Calculated properties

NaVF6 (Fm-3m) | DFT (PBE) | compression modulus 21 GPa
TlSn2Br5 (I4/mcm) | r2SCAN+rVV10 | calculated density 5.71 g/cm³ | energy relative to competing phases -22 meV per atom | cohesive energy of the solid 2.97 eV/atom
zinc blende gallium phosphide (F-43m, No. 216) | the RPA on the volume (on PBEsol's orbitals) | RPA equilibrium volume 20.14 Å³/atom [observed: volume 20.24 Å³/atom (diffraction)]
BaNiCo3O8 (R-3m, No. 166) | r2SCAN+U | magnetic moment per atom 0.08 Bohr magnetons per atom
YCu2 (Imma, No. 74) | r2SCAN meta-GGA | magnetic moment per atom 0.00 Bohr magnetons per atom
BaYbSn (Pnma) | DFT (PBE) | magnetic moment per atom 0.00 Bohr magnetons per atom
PBr3 (Pnma) | r2SCAN+D4 | magnetic moment per atom 0.00 Bohr magnetons per atom
half-Heusler LiCaP (F-43m) | r2SCAN+rVV10 | enthalpy of formation -1.10 eV/atom